Computed values

* Ag5GaZr [P4/mmm]: DFT-PBEsol DOS within ~0.2 eV of E_F 0.804 states/eV per atom
* Ba6S5Te [C2/m]: DFT-HSE06 calculated bandgap energy 2.8 eV
* SnSiC3 [R-3m], on the lattice of GeSiC3: optB88-vdW DOS within ~0.2 eV of E_F 0.116 states/eV per atom
* InPd [P6/mmm]: PBEsol+DMFT largest long-lived d-shell local moment in the paramagnetic state 0.020 μB, max. instantaneous d moment 0.697 μB, quasiparticle mass renormalisation 1.018
* CuSnTe2 [R-3m]: rSCAN formation energy per atom -0.1 eV per atom
* KY2NbO6 [R3]: DFT-PBEsol (remark: without LO-TO splitting) maximum zone-center phonon frequency (no LO-TO splitting) 682 cm-1
* Ga2Se3 [I4_1md], (001) plane strained biaxially by +2.4%: SOGGA mean atomic volume 28 Å³/atom [experiment: unstrained Ga2Se3 (Cc): volume = 24.56 Å³/atom (diffraction)]
* Hg5Pb3S6Se2 [P3m1], using the Cd3Hg5S6Se2 cell parameters: DFT-HSE06 (remark: doubtful) calculated smallest valence-to-conduction band gap at the same k-point 0.625 eV
* CuAu-ordered CuGaS2 [P-4m2]: DFT-HSE06 calculated bandgap energy 1.8 eV [experiment: CuGaS2 (chalcopyrite, I-42d): band gap = 2.5 eV (298 K, direct)]
* NiTa2W [P4/mmm]: DFT (LDA) lowest zone-center optical phonon frequency (negative if imaginary) 97.82 cm-1
* Cd4PbSe5 [Imm2], +1.8% [100]/[010] shear strain: DFT-r2SCAN E_strain 0.200 meV atom⁻¹, σ_shear 0.116 GPa
* In4GaSb5 [Imm2]: DFT-PBEsol lowest zone-center optical phonon frequency (negative if imaginary) 35.00 cm-1
* BaSn2Te3 [P-3m1]: DFT-r2SCAN electron effective mass m* 0.20 m₀
* SrRh2As2 [P3221]: HSE12s (remark: doubtful) calculated smallest valence-to-conduction band gap at the same k-point 0.566 eV
* NbRh2Al3 [P4/mmm]: optPBE-vdW formation energy per atom -0.8 eV per atom
* CsNaO4Os [I-4]: r²SCAN+D3(BJ) (remark: without LO-TO splitting) maximum zone-center phonon frequency (no LO-TO splitting) 900 cm-1